Computed values

formula, symmetry, case, experiment, method, remark, result
Co4Ni3Cu, Pmmm, -, -, DFT (LDA), -, lattice parameter along the a axis 3.400 Å; lattice parameter b 3.512 Å; lattice constant c 6.804 Å; theoretical density 9.717 g/cm3; mean NN distance 2.397 Å; smallest first-neighbour distance of copper 2.426 Å
SrZn2P2, P-3m1, -, "a = 4.1 Å (powder, Guinier X-ray diffraction)", DFT-PBEsol, -, lattice parameter along the a axis 4.048 Å; lattice constant c 7.021 Å; theoretical density 4.672 g/cm3; mean NN distance 2.551 Å; smallest first-neighbour distance of phosphorus 2.432 Å; longest P–neighbour distance in the first coordination sphere 2.497 Å
cupric chloride, -, "2D slab, uniaxially strained in-plane by +3%, normal to a shortest lattice vector", -, DFT-PBE, doubtful, lattice parameter along the a axis 3.281 Å
Cs4NiAu6Ge2, R-3m, -, -, DFT-PBE, -, lattice parameter along the a axis 6.796 Å; lattice constant c 28.15 Å
TaV3O8, Amm2, uniaxial [010] strain of +1%, -, DFT-PBEsol, -, lattice parameter along the a axis 5.904 Å; lattice parameter b 5.778 Å; lattice constant c 8.443 Å; theoretical density 5.324 g/cm3; mean NN distance 1.820 Å; smallest first-neighbour distance of vanadium 1.679 Å
Sc2AlIn3N6, P1, biaxially strained by +0.75% in the (010) plane, -, DFT-PBE, -, lattice parameter along the a axis 6.064 Å; lattice parameter b 6.013 Å; lattice constant c 6.576 Å; theoretical density 5.147 g/cm3; mean NN distance 2.041 Å; smallest first-neighbour distance of indium 2.146 Å
FeCo2Sn3, Cmmm, uniaxial [100] strain of +1%, -, DFT-PBEsol, -, lattice parameter along the a axis 5.305 Å; lattice parameter b 8.924 Å; lattice constant c 4.229 Å; theoretical density 8.788 g/cm3; mean NN distance 2.596 Å; smallest first-neighbour distance of iron 2.595 Å
CaFe4Al8, Fmm2, -, -, DFT-PBE, -, lattice parameter along the a axis 5.042 Å; lattice parameter b 12.33 Å; lattice constant c 12.33 Å
Nb2AsP, Pc, -, -, DFT-PBE, -, lattice parameter along the a axis 4.823 Å; lattice parameter b 4.823 Å; lattice constant c 6.272 Å; theoretical density 7.192 g/cm3; mean NN distance 2.568 Å; lattice angle β of the conventional cell 112.6 °
KCNS, Pbcm, -, "a = 6.66, b = 6.635, c = 7.58 Å (diffraction, on the paper's own axes), density 1.886 g/cm³ (orthorhombic)", DFT-r2SCAN, -, lattice parameter along the a axis 6.693 Å; lattice parameter b 6.657 Å; lattice constant c 7.500 Å; theoretical density 1.932 g/cm3; mean NN distance 1.737 Å
NbSiC2, Pm, +3.6% biaxial strain in the (001) plane, -, DFT-r2SCAN, -, lattice parameter along the a axis 6.146 Å; lattice parameter b 3.324 Å; lattice constant c 12.24 Å; theoretical density 4.813 g/cm3; mean NN distance 1.948 Å; smallest first-neighbour distance of niobium 2.020 Å
Li2VCrO4, C2/m, uniaxial [001] strain of -3%, -, DFT-PBE, -, lattice parameter along the a axis 9.995 Å; lattice parameter b 2.918 Å; lattice constant c 4.820 Å; theoretical density 4.324 g/cm3; mean NN distance 2.014 Å; smallest first-neighbour distance of oxygen 2.003 Å
Hf3N2, R3m, biaxially strained by +1.5% in the (0001) plane, -, DFT-PBE, -, lattice parameter along the a axis 3.237 Å; lattice constant c 23.57 Å; theoretical density 13.13 g/cm3; mean NN distance 2.258 Å; smallest first-neighbour distance of hafnium 2.238 Å; longest Hf–neighbour distance in the first coordination sphere 2.337 Å
IrCoSi2, P21, biaxially strained by +1% in the (001) plane, -, DFT-PBEsol, -, lattice parameter along the a axis 4.607 Å; lattice parameter b 4.640 Å; lattice constant c 4.525 Å; theoretical density 10.55 g/cm3; mean NN distance 2.356 Å; smallest first-neighbour distance of cobalt 2.316 Å
Mo4Cr4CN7, P3m1, +0.8% biaxial strain in the (0001) plane, -, DFT-PBE, doubtful, lattice parameter along the a axis 2.806 Å; lattice constant c 21.70 Å; theoretical density 7.875 g/cm3; mean NN distance 2.087 Å; smallest first-neighbour distance of chromium 2.043 Å; longest Cr–neighbour distance in the first coordination sphere 2.072 Å
MgS2, R-3m, -, -, DFT-PBEsol, -, lattice parameter along the a axis 3.930 Å; lattice constant c 13.61 Å; theoretical density 2.419 g/cm3; mean NN distance 2.252 Å